Computed values

monoclinic V2TaTiO8 in No. 10 by DFT (PBEsol) => volume 10.5 Å³ per atom
CaZnMn4Se8 in F-43m by DFT (PBEsol) (remark: not the ground state) => volume 22.4 Å³ per atom
rock-salt barium monotelluride in No. 225 by DFT (PBEsol) => volume 41.9 Å³ per atom [measured: volume = 42.62 Å³/atom (diffraction)]
KYAl8 in C2/m by PET-OMat-S (machine-learned potential) => volume 21.5 Å³ per atom